{"compound": "NaCl-type indium(III) arsenide", "method": "GFN1-xTB (tight binding)", "atomic volume [Å3/atom]": 19.5, "measured": "InAs (F-43m): volume = 27.79 Å³/atom (diffraction)"}